First-principles data

| crystal | space group | system | functional | remark | result | expt. |
|---|---|---|---|---|---|---|
| Sc2Zr3Ti3P4 | Pmn21 | 2 + 2 superlattice | DFT (PBEsol) | - | mean atomic volume 16.5 Å^3/atom | - |
| InGaAl2Sb4 | P222 | - | OFR2 | - | density of states N(E) averaged over approximately E_F ± 0.4 eV 0.378 states/eV per atom | - |
| PbAt2 | - | sheet, two layers, turned 180°, At over At | rVV10 | - | IP 5.79 eV | - |
| ZrCoGe | Pnma | - | optB88-vdW | doubtful: it includes the strain energy of another functional's geometry | formation energy from the elements -0.71 eV atom⁻¹ | - |
| Ba2CPNI2 | Cm | - | DFT (LDA) | - | mean atomic volume 31.7 Å^3/atom | - |
| Mo4Co2CuNi intermetallic | Pmm2 | 2 + 2 superlattice | hybrid DFT (HSE06) | doubtful: it includes the strain energy of another functional's geometry | formation energy from the elements 0.37 eV atom⁻¹ | - |
| IrRh2Ga3 intermetallic | P4/mmm | - | PET-OMat-S (machine-learned potential) | - | formation energy from the elements -0.57 eV atom⁻¹ | - |
| Mg4Ru2CuAg intermetallic | P4/mmm | 3 + 3 superlattice | rMS-RPBEl | - | density of states N(E) averaged over approximately E_F ± 0.4 eV 0.481 states/eV per atom | - |
| FeNi4 intermetallic | I4/m | - | AM05+SOC | - | density of states N(E) averaged over approximately E_F ± 0.4 eV 1.177 states/eV per atom; maximum local spin moment 2.677 μB; maximum absolute m_orb over all atomic sites 0.051 μB | - |
| ZrNi2Si2 | I4/mmm | - | hybrid DFT (HSE06) | doubtful: it includes the strain energy of another functional's geometry | formation energy from the elements -0.88 eV atom⁻¹ | - |
| NbHfS2Te2 | P3m1 | - | r2SCAN+rVV10 | - | mean atomic volume 24.7 Å^3/atom | - |
| PdRhLaSbAs | P4/nmm | - | DFT (LDA) | - | density of states N(E) averaged over approximately E_F ± 0.4 eV 0.467 states/eV per atom | - |
| Hf2Au2InGa intermetallic | R3m | 1 + 1 superlattice | DFT (PBEsol) | - | elastic Debye temperature θ_D 258.6 K | - |
| manganese cadmium selenide (MnCdSe2) | P-6m2 | 4 + 4 superlattice | hybrid DFT (HSE06) | not the ground state | magnetic moment per atom 1.25 μB per atom | - |
| zirconium tantalum niobium nitride (ZrTaNbN) | P21/m | 2 + 2 superlattice | DFT (r2SCAN) | - | mean atomic volume 15.4 Å^3/atom | - |
| HfNb2 intermetallic | Cmcm | - | DFT (r2SCAN) | - | formation energy from the elements 0.06 eV atom⁻¹ | - |
| zirconium tantalum nickel silicide (ZrTa2NiSi4) | Pm | - | DFT (PBEsol) | - | mean atomic volume 15.3 Å^3/atom | - |
| RuNiSrSiGe | Imm2 | 1 + 1 superlattice | TM | doubtful: it includes the strain energy of another functional's geometry | formation energy from the elements -0.57 eV atom⁻¹ | - |
| TaNbCo4 | Pmma | 2 + 2 superlattice | SevenNet-0 (machine-learned potential) | - | mean atomic volume 12.8 Å^3/atom | - |
| NbWFe2Co8 intermetallic | P-4m2 | 1 + 1 superlattice | PBEsol+DMFT | - | calculated energy band gap 0.00 eV | - |
| Cr4Fe2AlGa intermetallic | Pmmm | 1 + 1 superlattice | rSCAN | - | density of states N(E) averaged over approximately E_F ± 0.4 eV 0.734 states/eV per atom | - |
| MnCaAsH | P4/nmm | - | DFT (r2SCAN) | - | magnetic moment per atom 0.57 μB per atom | - |
| Ta4VW intermetallic | Pmmm | 2 + 2 superlattice | r2SCAN+D3(BJ)-ATM | - | mean atomic volume 16.8 Å^3/atom | - |
| Mn3Fe3Ge2 | Pmmm | 1 + 1 superlattice | PET-OMat-S (machine-learned potential) | - | mean atomic volume 11.6 Å^3/atom | - |
| Co4Ag intermetallic | R-3m | - | DFT (r2SCAN) | - | mean atomic volume 12.2 Å^3/atom | - |
| Co2FeAl intermetallic | Fm-3m | - | DFT (r2SCAN) | - | density of states N(E) averaged over approximately E_F ± 0.4 eV 0.373 states/eV per atom; spin polarization near the Fermi level 0.61 %; maximum local spin moment 2.949 μB; orbital moment m_orb of the most strongly magnetic element 0.037 μB | CoFe0.5Al0.5 (Pm-3m): ordered moment 2.68 μB (film, 10 nm, for Fe, 300 K, XMCD sum rules) |
| Al2SeSCl2 | Pm | - | G0W0+BSE | - | median optical transition energy 8.200 eV | - |
| chromium molybdenum arsenide (CrMoAs4) | P-3m1 | 2 + 2 superlattice | sX-LDA | - | calculated energy band gap 0.00 eV | - |
| BaPtInGe2 | I4mm | - | hybrid DFT (HSE06) | - | calculated energy band gap 0.00 eV | - |
| Al4Se3STe2 | Cm | - | DFT (r2SCAN) | - | formation energy from the elements -0.92 eV atom⁻¹ | - |
| Mg2GeSiN4 | I-4 | - | BLYP | - | conduction-band effective mass 0.34 m0 | - |
| tantalum titanium silicide (TaTiSi) | P4/mbm | 1 + 1 superlattice | PBEsol+SOC | - | calculated energy band gap 0.00 eV | - |